Computed values

formula	space group	case	method	mean atomic volume [Å³ per atom]	experiment
ZrSnO<sub>3</sub>	R3m, no. 160	biaxially strained by +1% in the (0001) plane	PET-MAD-S 1.6+D3(BJ) (machine-learned potential)	14.6	-
Hg<sub>2</sub>SSe	P-4m2, no. 115	-	r²SCAN	27.9	-
ScAlN2	Pna21	-0.75% biaxial strain in the (100) plane	PBEsol	11.8	-
wurtzite MgTe	-	under an applied pressure of 4 GPa	PBEsol	30.4	MgTe (P63mc) at ambient pressure: volume = 32.42 Å³/atom (diffraction)
ZnPtSi<sub>2</sub>	P-3m1, no. 164	-	SevenNet-0 (machine-learned potential)	17.0	-
HfZrS4	P-3m1	at 2 GPa	LDA	19.9	-
AlInO3	R3c	-	LDA	9.9	-
IrCoAl4	P4/mmm	-	LDA	15.4	-
WGeSi	Cm	-1% biaxial strain in the (001) plane	PBE	14.3	-
SnSiO<sub>4</sub>	P2, no. 3	biaxially strained by +0.8% in the (100) plane	PBE+D3(BJ)	13.9	-
Al<sub>2</sub>CoRu	I4/mmm, no. 139	+1% uniaxial deformation along [100]	PBEsol	12.4	-
ZnHgTe<sub>2</sub>	P3m1, no. 156	biaxially strained by -0.75% in the (0001) plane	LDA	30.5	-